Calculated properties

formula & symmetry & functional & total (electronic + ionic) dielectric constant & measured \\
\hline
rhombohedral ZrNBr (zirconium nitride bromide) & R$\bar{3}$m, No. 166 & r2SCAN+rVV10 & 11.5 & - \\
SrThAs2 & R-3m & r2SCAN meta-GGA & 25.8 & - \\
rhombohedral ordered Na$_{0.5}$Li$_{2.5}$As & R$\bar{3}$m, No. 166 & r2SCAN meta-GGA & 20.7 & - \\
orthorhombic LiZrNSe & Pmmn, No. 59 & r2SCAN+rVV10 & 22.9 & - \\
cubic Hf(CN$_{2}$)$_{2}$ (hafnium carbodiimide) & Pn$\bar{3}$m, No. 224 & r2SCAN+rVV10 & 4.9 & - \\
orthorhombic Cs$_{2}$CuNbTe$_{4}$ & Fddd, No. 70 & r2SCAN+rVV10 & 7.8 & - \\
orthorhombic NaPb$_{2}$SbTe$_{4}$ & Cmmm, No. 65 & r2SCAN+rVV10 & 115.7 & - \\
rhombohedral Be$_{3}$ZnPo$_{4}$ & R3m, No. 160 & r2SCAN meta-GGA & 10.9 & - \\
rhombohedral Na$_{4}$LiMg$_{2}$AlF$_{12}$ & R3, No. 146 & r2SCAN meta-GGA & 9.8 & - \\
monoclinic Na$_{2}$TiS$_{3}$ & C2/m, No. 12 & r2SCAN+rVV10 & 33.2 & - \\
orthorhombic PbIBr (lead bromide iodide) & Pnma, No. 62 & r2SCAN+rVV10 & 38.4 & - \\
cubic Sr$_{3}$B$_{2}$N$_{4}$ & Pm$\bar{3}$m, No. 221 & r2SCAN meta-GGA & 14.5 & - \\
rhombohedral GeS (germanium monosulfide) & R3m, No. 160 & r2SCAN meta-GGA & 9.0 & GeS (Pnma): static permittivity 25.1 (along c) \\
orthorhombic Cd$_{3}$Te$_{3}$O$_{8}$Cl$_{2}$ & P2$_{1}$2$_{1}$2, No. 18 & r2SCAN+D4 & 18.4 & - \\
NaLi2F3 & P-62m & r2SCAN+rVV10 & 8.1 & - \\
tetragonal Cs$_{2}$NbSCl$_{5}$ & I4mm, No. 107 & r2SCAN+rVV10 & 6.0 & - \\
monoclinic Zn$_{2}$(NH$_{2}$)Br$_{3}$ & Pc, No. 7 & r2SCAN+rVV10 & 5.7 & - \\
AgInS2 & R-3m & r2SCAN meta-GGA & 24.7 & - \\
orthorhombic KAlF$_{4}$ (potassium tetrafluoroaluminate) & Pnma, No. 62 & r2SCAN meta-GGA & 5.0 & - \\
rhombohedral KLaO$_{2}$ & R$\bar{3}$m, No. 166 & HSE06 hybrid DFT & 18.5 & - \\
monoclinic Ba$_{2}$LaTaO$_{6}$ & C2/m, No. 12 & HSE06 hybrid DFT & 40.7 & Ba2LaTaO6 (phase not stated): static permittivity 37.1 (ceramic, microwave frequency) \\
hexagonal SrCO$_{3}$ (strontium carbonate) & P6$_{3}$mc, No. 186 & r2SCAN meta-GGA & 7.6 & SrCO3 (phase not stated): static permittivity 8.85 (291 K, at 0.2 MHz) \\
9R-barium germanate & - & r2SCAN meta-GGA & 18.7 & - \\
clausthalite (lead selenide) & - & r2SCAN+rVV10 & 198.0 & static permittivity 227 (298 K) \\